DFT results

Formula, Symmetry, System, measured, Theory, Remark, Result
KAg2PO3S, Cm, -, -, r2SCAN+D3(BJ), -, electron effective mass 0.34 m0
Mo2P3, P-6m2, -, -, vdW-DF, -, calculated bandgap energy 0.0 eV
Rh3W, I4/mmm, at p = 5 GPa, -, MACE-MPA-0 (machine-learned potential), -, frequency of the lowest Γ-point optical mode (negative values denote imaginary frequencies) 102.8 cm^-1
Rh2CuGe, Fm-3m, -, -, optB86b-vdW, -, frequency of the lowest Γ-point optical mode (negative values denote imaginary frequencies) 169.5 cm^-1
ThSi2-type YSi2, I41/amd, +0.5% biaxial strain in the (001) plane, "unstrained YSi2 (phase not stated): band gap 0 eV (metallic, no gap)", HISS, -, calculated bandgap energy 0.0 eV
Ti5NbCN5, P3m1, -, -, GGA-PBEsol, -, B0 299 GPa
Al2GaN3, I4/mmm, (001)-plane biaxial strain: -1.6%, "Al2GaN3 (alloy, P63mc): band gap 4.87 eV (film, optical transmittance and reflectance)", LDA, -, calculated bandgap energy 2.5 eV
Nb8Ni3Ru, C2/m, -, -, optB88-vdW, -, calculated bandgap energy 0.0 eV
MgZnAl, Cmcm, -, -, r²SCAN, -, electronic density of states near the Fermi level (within about 0.2 eV) 0.317 states/eV per atom; direction-averaged Drude plasma frequency 7.753 eV; ρ × λ (directional average) 9.690 10⁻¹⁶ Ω m²
NiCoZrHf, Amm2, -, -, r²SCAN, without LO-TO splitting, highest-frequency Γ mode without LO–TO splitting 223 cm^-1
Ag2Sr4N, I4/mmm, -, -, r2SCAN+SOC, -, electronic density of states near the Fermi level (within about 0.2 eV) 0.475 states/eV per atom
Al4AsTe3, I4/mmm, -, -, LDA, without LO-TO splitting, highest-frequency Γ mode without LO–TO splitting 233 cm^-1
ordered Zn2Sn0.5Si0.5O4, I-4, -, -, GGA-PBEsol, doubtful, mh* (harmonic average over directions) 3.012 m0
GaAl2N2As, P3m1, -, -, HSE, -, B0 125 GPa
HfTiSb, I4mm, at the lattice parameters of TiNbSb, -, HSE, -, electronic density of states near the Fermi level (within about 0.2 eV) 0.744 states/eV per atom; average Fermi velocity 2.771 10⁵ m/s
NdCsO2, R-3m, -, "NdCsO2 (β-RbScO2 type, P-6m2): density 6.28 g/cm³ (powder)", GGA-PBEsol, -, crystallographic density Dx 6.692 g/cm^3; average distance from each atom to its closest neighbor 2.549 angstrom; lattice parameter along the a axis 3.615 angstrom; c 20.33 angstrom; mean O-site bond distance (CN = 3) 2.374 angstrom